Calculated properties

Compound, Symmetry, Case, Functional, Remark, Result, observed
AlNi2Cu5, C2/m, -, r²SCAN, -, E_f -0.13 eV/atom, -
Zr3In2Ga, P4/mmm, -, HSE06, -, E_f -0.48 eV/atom, -
Nb2V3Fe, R-3m, (0001) in-plane biaxial strain of +0.8%, SevenNet-0 (machine-learned potential), -, cell volume per atom 14.7 Å^3/atom, -
MgCdZn4O6, Cm, -, MACE-MPA-0 (machine-learned potential), -, E_f -1.70 eV/atom, -
VW2Se6, P-31m, -, BEEF-vdW, doubtful, N(E) within ~0.2 eV of EF 0.345 states/eV per atom, -
C6Cl4O2, P21/c, +3% biaxial strain in the (001) plane, HSE06+D3, -, cell volume per atom 18.3 Å^3/atom, "unstrained C6Cl4O2 (P21/c): volume 17.01 Å³/atom (100 K, diffraction)"
Fe5GaAl4, P4/mmm, -, OFR2, doubtful: it includes the strain energy of another functional's geometry, E_f -0.24 eV/atom, -
CH4N2S, P4/nmm, -, SevenNet-0+D3(BJ) (machine-learned potential), -, isotropic shear modulus μ (Hill approximation) 11.69 GPa; Young's modulus E in the Hill approximation 30.22 GPa; single-crystal elastic constant C11 35.35 GPa; single-crystal elastic constant C12 10.57 GPa; single-crystal elastic constant C13 19.74 GPa; single-crystal elastic constant C33 61.08 GPa, -
Zr4PtGa, I422, -, MS-B86bl, -, N(E) within ~0.2 eV of EF 1.037 states/eV per atom, -
LaTiSbO6, P312, -, r²SCAN, -, ρ 5.476 g/cm3; average nearest-neighbour interatomic distance 2.028 angstrom; unit-cell parameter a 5.230 angstrom; lattice parameter c 5.179 angstrom; average distance from the Ti site to its 6 nearest neighbors 1.972 angstrom, -
Cs2NaRuC6N6, Fm-3m, -, r²SCAN, -, cell volume per atom 21.7 Å^3/atom, -
MnFeCoNi, I-4m2, -, MACE-MPA-0 (machine-learned potential), -, B0 128 GPa, -